Q: What does rVV10 give for Pd₂PTe₃ (space group #164)?
A: The DOS near EF (about ±0.4 eV) is 0.414 states/eV per atom.

Q: What does hybrid DFT (HSE06) give for CaAs (space group #189) (remark: doubtful: it includes the strain energy of another functional's geometry)?
A: The enthalpy of formation is -1.2 eV atom⁻¹.

Q: What does LAK give for BaMg₂LaFe (space group #123)?
A: The DOS near EF (about ±0.2 eV) is 0.796 states/eV per atom.

Q: What does SG4 give for Sr₂HfTiO₆ (space group #87) ([001]–[110] shear strain: +3%)?
A: The CBM effective mass is 0.73 mₑ.

Q: What does HISS give for Cd₃Zn₂STe₄ (space group #160)?
A: The atomic volume is 30 Å3/atom.

Q: What does AM05 give for VNi₇Ge₂ (space group #139)?
A: The DOS near EF (about ±0.2 eV) is 0.428 states/eV per atom.

Q: What does PET-OMat-S (machine-learned potential) give for NiRuGe₂ (space group #11) (remark: without LO-TO splitting)?
A: The top zone-centre optical mode is 267 cm^-1.

Task: estimate the DFT (r2SCAN) result for TaW₅Mo₄ (space group #123).
Answer: enthalpy of formation 0.0 eV atom⁻¹

Q: What does SCAN+rVV10 give for Si5Ge4Sn (space group Imm2) (remark: doubtful: it includes the strain energy of another functional's geometry)?
A: The enthalpy of formation is 0.1 eV atom⁻¹.

Q: What does SevenNet-l3i5 (machine-learned potential) give for BaCeFe₂O₆ (space group #123)?
A: The lowest Γ-point phonon frequency excluding acoustic modes (imaginary reported as negative) is -115.7 cm^-1.

Task: estimate the r2SCAN+rVV10 result for Co₂Sn₃Pb (space group #42).
Answer: enthalpy of formation 0.1 eV atom⁻¹

Task: estimate the MACE-MPA-0 (machine-learned potential) result for In₂MnZnF₆ (space group #225).
Answer: atomic volume 16 Å3/atom

Task: estimate the DFT (LDA) result for MgIr₂Ga₂ (space group #127) (pressurized to 3 GPa).
Answer: atomic volume 15 Å3/atom

Task: estimate the DD-r2SCANH result for Rb2TeO2F4 (space group I4/m) (-0.75% uniaxial strain along [100]).
Answer: calculated Eg 8.7 eV

Task: estimate the DFT (r2SCAN) result for Rb2AgNiF6 (space group Fm-3m).
Answer: length of lattice vector a 8.410 angstrom, mass density 5.041 g/cm³ and average nearest-neighbour interatomic distance 2.180 angstrom

Q: What does r2SCAN+rVV10 give for ZrHfSnSe6 (space group P3m1)?
A: The elastic tensor component C33 is 33.81 GPa, the elastic tensor component C44 is 9.25 GPa and the Voigt-Reuss-Hill Poisson ratio ν_VRH is 0.233.

Task: estimate the vdW-DF3-opt1 result for SrCaP₄ (space group #5).
Answer: DOS near EF (about ±0.2 eV) 0.226 states/eV per atom

Q: What does hybrid DFT (HSE06) give for ReFeRhGe (space group F-43m) (remark: doubtful: the cell is unstable against strain in DFT)?
A: The bulk modulus K is 218 GPa.

Q: What does mBEEF give for C₄O₆ (space group #14)?
A: The calculated min. direct gap is 4.069 eV.

Q: What does hybrid DFT (HSE06) give for V₂Al (space group #139) (remark: without LO-TO splitting)?
A: The top zone-centre optical mode is 355 cm^-1.

Q: What does hybrid DFT (HSE06) give for Cs₂AgAuS₂ (space group #187) (P-6m2 ordered phase, 0% dissimilar pairs)?
A: The calculated Eg is 0.4 eV.

Q: What does DFT (PBEsol) give for S (space group #221)?
A: The mass density is 3.246 g/cm³, the average nearest-neighbour interatomic distance is 2.541 angstrom, the length of lattice vector a is 2.541 angstrom and the mean S-site bond distance (CN = 6) is 2.541 angstrom.
In experiments on S (rhombic α, Fddd), the density is 2.07 g/cm³ (293 K).

Task: estimate the PET-OMat-S (machine-learned potential) result for beta-USi2 (space group P6/mmm) (+1% biaxial strain in the (10-10) plane).
Answer: atomic volume 18 Å3/atom
When unstrained USi2 (P6/mmm) is measured, the volume is 20.08 Å³/atom (diffraction).

Q: What does PET-MAD-S 1.6 (machine-learned potential) give for TaMoSi₂ (space group #166)?
A: The bulk modulus K is 160 GPa.